According to MACE-MPA-0 (machine-learned potential), trigonal Mn6Al2O (P-3m1) has a mean atomic volume of 15.5 Å^3/atom.

At the rev-vdW-DF2 level, monoclinic SnCdSeTe (P21/m) shows a mean atomic volume of 28.9 Å^3/atom.

According to GGA-PBEsol, Li2Au2SeS (C2/m) has a mean atomic volume of 23.4 Å^3/atom.

According to HSE, orthorhombic PbTi2SnO6 (Amm2) has a mean atomic volume of 13.6 Å^3/atom.

According to r²SCAN, tetragonal Ta4NbC4 (I4/m) has a mean atomic volume of 12.2 Å^3/atom.

At the GGA-PBEsol level, monoclinic La8Pt2Se2TeS3 (C2/m) (-0.75% biaxial strain in the (100) plane) shows a mean atomic volume of 26.6 Å^3/atom.

At the GGA-PBEsol level, dolomite CaMgC2O6 (R-3) (+0.8% uniaxial strain along [11-20]) shows a mean atomic volume of 10.6 Å^3/atom. Experiment gives unstrained CaMgC2O6 (R-3) a volume of 10.69 Å³/atom (diffraction).

At the HSE level, rhombohedral MgTi2C (R3m) shows a mean atomic volume of 15.3 Å^3/atom.

According to HSE06+D3, triclinic ICl3 (P-1) (at 1.5 GPa) has a mean atomic volume of 28.5 Å^3/atom. As measured, ICl3 (P-1) at ambient pressure has a volume of 30.47 Å³/atom (diffraction).

At the GGA-PBEsol level, Ti3CoPt2Si3 (P3m1) (-2% biaxial strain in the (0001) plane) shows a mean atomic volume of 15.7 Å^3/atom.

At the HISS level, orthorhombic Hf4Zr2InBi2 (Amm2) shows a mean atomic volume of 23.0 Å^3/atom.

According to GGA-PBEsol, Mg2In3GaO8 (R-3m) has a mean atomic volume of 12.2 Å^3/atom.